Calculated properties

Task: estimate the DFT (PBEsol) result for a (110)-oriented film of TaNi2Al (around 13 angstroms thick, outermost nickel swapped out for platinum).
Answer: density of states within about 0.2 eV of the Fermi level 0.554 states/eV per atom

Task: estimate the hybrid DFT (HSE06) result for Ta2VO6 (space group P-31m, trigonal).
Answer: calculated band gap 1.9 eV

Q: What does hybrid DFT (HSE06) give for the (010) GdO2 surface (space group C2/m, monoclinic) (5.8 Å slab)?
A: The ionization energy is 4.7 eV.

Q: What does HISS give for the (11-20) CsLi2BiBr6 surface (space group R-3, rhombohedral) (3.5 Å slab)?
A: The ionization energy is 7.5 eV.

Task: estimate the DFT (PBEsol) result for Ge on the Ga site (GeGa) in Ag2Ga2SSe3 (space group C2, monoclinic) (site fraction 1/8).
Answer: substitution energy 1.5 eV

Task: estimate the PBEsol+D3(BJ) result for CsIBrF (space group I4/mmm, tetragonal).
Answer: electron effective mass 0.38 electron masses

Q: What does DFT-LDA give for a neutral Ga-on-As antisite (next to 1 Al and 3 Ga) in Ga2Al4As3Sb3 (space group P3m1) (48-atom cell, from the pure elements) (remark: doubtful: it includes the strain energy of another functional's geometry)?
A: The formation energy is 2.0 eV.

Q: What does SOGGA give for a neutral Cu-on-Mg antisite (CuMg) in Mg2Cu5Ga4 (space group Fmmm, orthorhombic) (supercell of 33 atoms)?
A: The density of states within about 0.4 eV of the Fermi level is 0.292 states/eV per atom.

Task: estimate the r²SCAN+D4 result for the neutral Cu vacancy (VCu) (next to 9 Cu and 3 Si) in Cu5Si (space group P-62m, hexagonal) (supercell of 36 atoms).
Answer: density of states within about 0.4 eV of the Fermi level 0.313 states/eV per atom

Task: estimate the PBEsol+U result for chalcopyrite CuAlS2.
Answer: calculated widest gap near the Fermi level 2.334 eV and calculated gap between filled and empty levels 2.334 eV
Experiment gives it a band gap of 3.5 eV (chalcopyrite).

Task: estimate the PBEsol+DMFT result for the (110) Ti2CrCo surface (space group Fm-3m, cubic) (4.2 Å slab).
Answer: calculated band gap 0.0 eV

Q: What does hybrid DFT (HSE06) give for YScAg4 (space group P4/mmm, tetragonal)?
A: The density of states within about 0.4 eV of the Fermi level is 0.349 states/eV per atom.

Task: estimate the HISS result for the (100) Ag2GeS2Te surface (space group Imm2, orthorhombic) (4.1 Å slab) (remark: doubtful: it includes the strain energy of another functional's geometry).
Answer: surface energy 0.2 J/m²

Task: estimate the DFT (PBEsol) result for Ni6GaAl5 (space group Cmmm, orthorhombic).
Answer: volume 12 Å³ per atom

Task: estimate the r²SCAN+D3(BJ)-ATM result for a neutral S-on-Se antisite (SSe) in SnPtS3Se (space group Cm, monoclinic) (supercell of 36 atoms).
Answer: calculated widest gap near the Fermi level 0.790 eV and calculated gap between filled and empty levels 0.790 eV

Task: estimate the DFT (r2SCAN) result for the (010) VPd6Cu5 surface (space group Cmmm, orthorhombic) (17.5 Å slab).
Answer: surface energy 1.6 J/m²

Task: estimate the TM result for the (100) surface of alpha-cristobalite GeO2 (space group P41212) (5.0 Å film).
Answer: ionization energy 8.3 eV

Task: estimate the vdW-DF-C09 result for a neutral H interstitial in Pb2Bi2S3Po2 (space group P-3m1) (36-atom cell, from the pure elements) (remark: doubtful: it includes the strain energy of another functional's geometry).
Answer: formation energy 1.8 eV

Task: estimate the DFT (r2SCAN) result for Sn substituting for In (next to 3 P and 1 Sb) in In2GaP2Sb (space group Cm) (1 in 12).
Answer: lattice constant a 13.94 Å, lattice constant b 4.254 Å, lattice constant c 5.940 Å, mean distance from the doped site to its 4 nearest neighbours 2.641 Å and change in volume per atom 0.581 %

Q: What does hybrid DFT (HSE06) give for MgYPd2 (space group P4/mmm, tetragonal)?
A: The calculated band gap is 0.0 eV.

Q: What does DFT (PBEsol) give for a neutral Ga-on-As antisite (GaAs) (site 2 of 2) in Ga4PAs3 (space group P-4m2, tetragonal) (vs. pure elements, 32 atoms/cell) (remark: doubtful)?
A: The formation energy is 1.8 eV.

Q: What does hybrid DFT (HSE06) give for Fe on the Cu site (FeCu) in NbIr2Cu (space group I4/mmm, tetragonal) (x_Fe = 20%)?
A: The density of states within about 0.4 eV of the Fermi level is 0.361 states/eV per atom, the spin polarisation near the Fermi level is -2.43 %, the net spin moment of the cell is 3.406 μB and the largest spin moment on one atom is 3.427 μB.

Q: What does hybrid DFT (HSE06) give for Li substituting for Sn in Cd3SnSe4 (space group I-42m) (1 in 4) (remark: doubtful: a missing or small moment may come from starting with too little spin, or none)?
A: The calculated widest gap near the Fermi level is 1.179 eV, the net spin moment of the cell is 0.000 μB and the largest spin moment on one atom is 0.000 μB.

Q: What does hybrid DFT (HSE06) give for C substituting for N in BaZrN2 (space group I-42d) (25% C)?
A: The calculated widest gap near the Fermi level is 1.073 eV, the calculated gap between filled and empty levels is 0.485 eV, the net spin moment of the cell is 1 μB and the largest spin moment on one atom is 0.339 μB.
Measurements on undoped BaZrN2 (P4/nmm) find a band gap of 1.97 eV (polycrystal, optical absorption edge).

Task: estimate the DFT (PBEsol) result for the (010) Pt2GeSi2 surface (space group P2_1/m, monoclinic) (3.6 Å slab).
Answer: surface energy 1.2 J/m²

Q: What does hybrid DFT (HSE06) give for Sc4CdGa11 (space group Amm2, orthorhombic) (small pair separation)?
A: The density of states within about 0.4 eV of the Fermi level is 0.284 states/eV per atom.

Task: estimate the DFT (PBEsol) result for Li on the Ni site (LiNi) in CuAl2-type Ta2Ni (x_Li = 12.5%).
Answer: density of states within about 0.4 eV of the Fermi level 0.953 states/eV per atom

Task: estimate the HISS result for a neutral Zr-on-Hf antisite (ZrHf) in HfZr3 (space group Pmm2, orthorhombic) (supercell of 32 atoms).
Answer: density of states within about 0.4 eV of the Fermi level 0.600 states/eV per atom

Q: What does r²SCAN+D3(BJ) give for Mg substituting for Ta (site 1 of 2) in 4Hb-TaS2 (space group P63/mmc) (1 in 12)?
A: The substitution energy is 0.6 eV.

Task: estimate the DFT (r2SCAN) result for the (110) TaRhCoZn surface (space group F-43m, cubic) (4.2 Å slab) (remark: doubtful: it includes the strain energy of another functional's geometry).
Answer: surface energy 2.2 J/m²

Task: estimate the hybrid DFT (HSE06) result for Cu4Pd2AuSn (space group Amm2, orthorhombic).
Answer: formation energy -0.3 eV per atom

Task: estimate the hybrid DFT (HSE06) result for Hf2ZrSnO8 (space group P-42m, tetragonal) (remark: doubtful).
Answer: hole mass (harmonic mean over directions) 1.832 m_e